Computed values

Compound & Space group & System & Theory & Remark & Result & experiment \\
\hline
Cu$_{2}$GdSn$_{2}$ & P4/nmm & - & DFT-r2SCAN & - & total magnetic moment per atom 0.0 μ_B/atom & - \\
Na$_{2}$O$_{6}$TcW & R3 & - & r2SCAN+rVV10 & - & total magnetic moment per atom 0.0 μ_B/atom & - \\
Cs$_{2}$F$_{5}$O$_{2}$Ta & P1 & - & DFT-r2SCAN & - & theoretical band gap 4.2 eV & - \\
Co$_{2}$LiSe$_{2}$ & P$\bar{4}$m2 & - & DFT-r2SCAN & the magnetic order is undecided & total magnetic moment per atom 0.0 μ_B/atom & - \\
LaMoO$_{3}$ & Pnma & - & DFT-r2SCAN & - & total magnetic moment per atom 0.0 μ_B/atom & - \\
CFKO$_{2}$ & P$\bar{4}$2$_{1}$m & - & DFT-r2SCAN & - & volume 14 Å^3/atom & - \\
RbBi & P21/c & - & r2SCAN+rVV10 & - & volume 44 Å^3/atom & - \\
LiMoF4 & Cmmm & - & DFT-r2SCAN & - & maximum on-site magnetic moment 1.19 μ_B; μ_0M_s 0.00 T; energy change from FM to the most stable non-FM ordering -155 meV per magnetic atom & - \\
Ca2CrReO6 & Fm-3m & - & DFT-r2SCAN & - & total magnetic moment per atom 0.1 μ_B/atom & - \\
AgF$_{4}$K & C2/m & - & DFT-r2SCAN & - & volume 17 Å^3/atom & AgF4K (I4/mcm): volume = 16.17 Å³/atom (diffraction) \\
Sr2GeTcO6 & P21/c & - & DFT-r2SCAN & - & volume 12 Å^3/atom & - \\
Y(OH)Se & P21/m & no spin & r2SCAN+rVV10 & - & mass density 4.64 g/cm^3; cohesive energy (E$_{coh}$) 5.27 eV atom⁻¹ & - \\
N$_{3}$TaTh & Pm$\bar{3}$m & - & DFT-PBE & - & volume 13 Å^3/atom & - \\
CaCs$_{2}$O$_{7}$Ta$_{2}$ & Fmm2 & - & DFT-HSE06 & - & theoretical band gap 3.9 eV & - \\
GdZrH4 & P4/mmm & - & DFT-r2SCAN & - & modulus of elasticity in shear 55 GPa; modulus of elasticity in tension 140 GPa & - \\
Hg$_{4}$O$_{4}$S & Cccm & - & DFT-r2SCAN & - & volume 24 Å^3/atom & - \\
BiNbO$_{4}$ & Pnc2 & - & r2SCAN+U & - & mass density 7.38 g/cm^3; decomposition energy ΔE$_{d}$ (compound minus competing phases) 37 meV per atom & BiNbO4 (phase not stated): density = 7.297 g/cm³ (from XRD lattice parameters) \\
Al$_{2}$LiO$_{6}$Ru & R3 & - & DFT-r2SCAN & - & maximum on-site magnetic moment 1.56 μ_B; energy change from FM to the most stable non-FM ordering -32.6 meV per magnetic atom & - \\
C$_{2}$CaK$_{2}$O$_{6}$ & R$\bar{3}$m & - & r2SCAN+rVV10 & - & volume 13 Å^3/atom & volume = 13.80 Å³/atom (diffraction) \\
BCdF$_{7}$Mg & R$\bar{3}$ & - & r2SCAN+rVV10 & - & volume 12 Å^3/atom & - \\
CuPd$_{3}$ & Fm$\bar{3}$m & - & DFT-PBE & - & mass density 10.80 g/cm^3; cohesive energy (E$_{coh}$) 3.66 eV atom⁻¹; DOS at the Fermi level 1.44 per eV per atom & - \\
AlCsI$_{2}$Se & Immm & - & DFT-HSE06 & - & theoretical minimum direct band gap 3.91 eV & - \\
KCrIrAs2 & I-4m2 & - & DFT-r2SCAN & - & theoretical band gap 0.0 eV & - \\
Co$_{2}$NiPd & P4/nmm & - & DFT-r2SCAN & - & maximum on-site magnetic moment 2.08 μ_B; μ_0M_s 1.19 T; modulus of the electron spin polarization P(E$_{F}$) 66 %; energy change from FM to the most stable non-FM ordering 62 meV per magnetic atom & - \\
Be$_{2}$FeNi & I4/mmm & - & DFT-r2SCAN & - & mass density 5.98 g/cm^3; decomposition energy ΔE$_{d}$ (compound minus competing phases) 118 meV per atom; cohesive energy (E$_{coh}$) 4.43 eV atom⁻¹; DOS at the Fermi level 0.27 per eV per atom & - \\
Cl$_{6}$K$_{2}$Mo & Fm$\bar{3}$m & - & r2SCAN+U & - & mass density 2.64 g/cm^3; decomposition energy ΔE$_{d}$ (compound minus competing phases) -38 meV per atom & - \\
Br$_{2}$Pd & C2/c & - & DFT-HSE06 & - & theoretical minimum direct band gap 2.32 eV & - \\
Y2MgGeO6 & P21/c & no spin & DFT-PBE & - & E$_{f}$ -2.8 eV atom⁻¹ & - \\
B$_{2}$S$_{2}$V$_{3}$ & P$\bar{3}$m1 & - & DFT-PBE & - & total magnetic moment per atom 0.0 μ_B/atom & - \\
Ag$_{2}$Be$_{3}$Te$_{4}$ & P$\bar{4}$m2 & - & DFT-HSE06 & - & theoretical minimum direct band gap 1.80 eV & - \\
CaP$_{2}$PdRh & I$\bar{4}$m2 & - & DFT-r2SCAN & - & volume 16 Å^3/atom & - \\
HfI$_{2}$ & Pmn2$_{1}$ & - & DFT-HSE06 & - & total magnetic moment per atom 0.0 μ_B/atom & - \\